| compound | space group | system | measured | theory | remark | result |
|---|---|---|---|---|---|---|
| hexagonal RbLuO2 | P6_3/mmc | (11-20) slab, 8.5 Å thick film | - | MACE-MPA-0 (machine-learned potential) | - | γ_surf 0.88 J m-2 |
| tetragonal SnTe3 | P4/mmm | Bi dopant on a Sn site (Bi_Sn), 1/8 substitution | - | SOGGA11 | doubtful: it includes the strain energy of another functional's geometry | ΔE_sub 0.37 eV |
| orthorhombic ZrNi2Cu3 | Cmmm | - | - | GGA-PBEsol | - | average DOS within approximately ±0.4 eV of the Fermi level 0.619 states/eV per atom |
| cubic NaAg3TiTe4 | P-43m | Hg dopant on an Ag site (Hg_Ag), 1/12 substitution | - | HSE | doubtful | calculated largest spacing between adjacent energy levels near the Fermi level 0.644 eV |
| orthorhombic Mo2N | Pmmn | - | - | DFT-LDA | - | average DOS within approximately ±0.4 eV of the Fermi level 0.425 states/eV per atom |
| trigonal TaWS2Se2 | P3m1 | Mo dopant on a W site (Mo_W), 1/4 substitution | - | MS0 | doubtful: it includes the strain energy of another functional's geometry | ΔE_sub -0.35 eV |
| Ga2TeSe | C2/m | sheet, 3 layers | - | HSE06+D3(BJ) | - | ionization potential 5.43 eV |
| Li3BiO4 | P2/c | F substituting for O (6-fold site), 6.25% F | - | GGA-PBEsol | doubtful: the run may have ended in a false, metastable or unconverged electronic or spin state | net μ_spin per cell 0.110 μ_B; highest spin magnetic moment among all atomic sites 0.024 μ_B |
| tetragonal NbAu | P4/mmm | - | - | GGA-PBEsol | - | calculated band gap Eg 0.00 eV |
| rhombohedral VP2S6 | R3 | 2D sheet, thickness of 2 layers | - | r²SCAN+rVV10 | - | electron work function 6.19 eV |
| rhombohedral Sc5N4 | R-3m | - | - | AM05 | - | average DOS within approximately ±0.4 eV of the Fermi level 0.314 states/eV per atom |
| Ga4AlSb5 | I-4m2 | - | - | r²SCAN | - | a-axis lattice constant 4.344 Å; lattice parameter c 30.70 Å |
| cubic BaSrMgIn | F-43m | Zn dopant on a Mg site (Zn_Mg), 1/8 substitution | - | r²SCAN | - | a-axis lattice constant 8.377 Å; mean dopant-site bond length (CN = 8) 3.526 Å; ΔV/V (per-atom volumes) -1.060 % |
| rhombohedral ordered Cd0.8Zn0.2O | R3m | (11-20) slab, 3.5 Å thick film | Cd0.8Zn0.2O (alloy, Fm-3m): optical gap = 2.52 eV (film, Optical gap) | vdW-DF-C09 | - | calculated band gap Eg 1.10 eV |
| triclinic Ti3Se | P1 | - | - | r²SCAN | - | a-axis lattice constant 5.025 Å; b-axis lattice constant 7.615 Å; lattice parameter c 7.616 Å |
| orthorhombic Cu2SnSSe2 | Cmc2_1 | (110) slab, 17.6 Å thick film | - | HSE | - | calculated min. direct gap 0.874 eV |